Calculated properties

Q: What does PBE+D3(BJ) give for trigonal ordered WS1.25Se0.75 (space group #156) (-1.5% biaxial strain in the (0001) plane)?
A: The volume is 18 Å³/atom.

Experiment gives PtS2 (P-3m1) a volume of 18.26 Å³/atom (diffraction).
Task: estimate the optB88-vdW result for PtS2 (space group P-3m1) (remark: doubtful: it relaxed to a cell whose proportions differ from the given one's by over 8%).
Answer: volume 19 Å³/atom

Experimentally, GaInO3 (P63/mmc) has a volume of 11.42 Å³/atom (diffraction).
Q: What does MACE-MPA-0+D3(BJ) (machine-learned potential) give for monoclinic gallium indium oxide GaInO3 (space group #12)?
A: The volume is 12 Å³/atom.

Task: estimate the r²SCAN result for orthorhombic tin lead germanide SnPbGe2 (space group #31) (-3% biaxial strain in the (001) plane).
Answer: volume 29 Å³/atom